crystal, symmetry, case, theory, remark, result, lab value
Cs2RuF2I4, I4/mmm, -, optB88-vdW, -, largest spin moment on one atom 1.491 μB, -
BaAgO2, P4/mmm, "neutral Ba-site vacancy, 32-site supercell", r2SCAN, -, mean outward shift of the defect site's first shell of neighbours 0.152 Å; largest shift of a host atom 0.153 Å, -
BaZnTiSe4, P4/nbm, -, LDA, doubtful: it includes the strain energy of another functional's geometry, energy of formation -1.26 eV/atom, -
Mg2Cd5HgTe8, Cm, -, WC, -, theoretical widest gap near the Fermi level 0.759 eV; theoretical gap between filled and empty levels 0.759 eV, -
Ba3CaF8, I4/mmm, "neutral antisite Ca on the Ba sublattice (site 2 of 2), 24-site supercell", M05-2X, -, theoretical widest gap near the Fermi level 11.62 eV; theoretical gap between filled and empty levels 11.62 eV, -
Sn4S3Se2Te3, Cm, -, r2SCAN, -, density of states within about 0.4 eV of the Fermi level 0.176 states/eV per atom, -
PbMn2Br6, -, "Te dopant on a Br site (next to 3 Mn) in a sheet, substitution level 1/18", HSE06, -, electron affinity 5.48 eV, -
Co6Cu, C2/m, -, PBEsol, -, lattice constant a 8.168 Å; lattice constant b 2.459 Å; lattice constant c 7.381 Å, -
Hg4Po3Te, Pm-3m, -, PBEsol, -, bulk modulus 56 GPa, -
(11-20)-oriented SrPdGa2 surface, R-3m, 6.5 Å slab, r2SCAN, -, theoretical band gap 0.00 eV, -
LaMn2BSi2, P4/mmm, "Al dopant on a Si site, substitution level 1/8", r2SCAN+rVV10, -, density of states within about 0.4 eV of the Fermi level 0.346 states/eV per atom; spin polarisation near the Fermi level -7.52 %; net spin moment of the cell 21.37 μB; largest spin moment on one atom 2.865 μB, -
(100)-oriented Ta4AlGe surface, I422, 6.2 Å slab, r2SCAN+D3(BJ), -, surface energy 3.36 J/m2, -
ZrS2I2, C2/m, "neutral antisite I on the S sublattice (site 1 of 2), 30-site supercell", r2SCAN+D3(BJ), -, theoretical widest gap near the Fermi level 0.791 eV; theoretical gap between filled and empty levels 0.791 eV, -
CuAl2-type Ta2Ni, -, -, r2SCAN, -, lattice constant a 6.190 Å; lattice constant c 4.839 Å; density 15.07 g/cm³; mean distance to the nearest neighbour 2.556 Å; mean distance from Ni to its 10 nearest neighbours 2.584 Å, "a = 6.197, c = 4.86 Å (diffraction)"
TlGaO2, Ima2, "Mg substituting for Tl, 1 in 8", HSE06, -, theoretical widest gap near the Fermi level 1.891 eV; theoretical gap between filled and empty levels 0.674 eV; net spin moment of the cell 1 μB; largest spin moment on one atom 0.093 μB, -
TaIrSi, P21/m, -, PBEsol, -, density of states within about 0.4 eV of the Fermi level 0.401 states/eV per atom, -
delafossite AgAlO2, R-3m, "Y dopant on an Ag site, substitution level 1/7", HSE06, -, theoretical widest gap near the Fermi level 2.263 eV; theoretical gap between filled and empty levels 0.430 eV, "undoped AgAlO2 (R-3m): optical gap 3.6 eV (powder, diffuse reflectance)"
γ-Nb5Si3, -, "Pt dopant on a Si site, 16.7% Pt doping", r2SCAN, -, lattice constant a 7.584 Å; lattice constant c 5.239 Å; mean distance from the doped site to its 11 nearest neighbours 2.808 Å; change in volume per atom 1.305 %, -
Mg3Y3AuAgCu, P3, "neutral Ag interstitial, 27-atom cell", BLYP, -, density of states within about 0.4 eV of the Fermi level 0.734 states/eV per atom, -
Sc8PdCu2, C2/m, "Ag substituting for Cu, 12.5% Ag", r2SCAN, -, lattice constant a 16.02 Å; lattice constant b 4.754 Å; lattice constant c 6.338 Å; mean distance from the doped site to its 9 nearest neighbours 2.924 Å; change in volume per atom 0.798 %, -
(010)-oriented Sr2PdAuIn4 surface, Amm2, 4.6 Å slab, r2SCAN+SOC, -, work function 3.34 eV, -
Cu3Au-type PtCu3, -, "Al dopant on a Cu site, substitution level 1/24", PBEsol, -, density of states within about 0.4 eV of the Fermi level 0.370 states/eV per atom, -
(001)-oriented ScIrGa surface, Pnma, 11.2 Å slab, PBEsol, -, work function 4.54 eV, -
Li2BaAs2, I4/mmm, "Ca dopant on a Li site, substitution level 1/18", LDA, -, theoretical gap between filled and empty levels 0.000 eV, -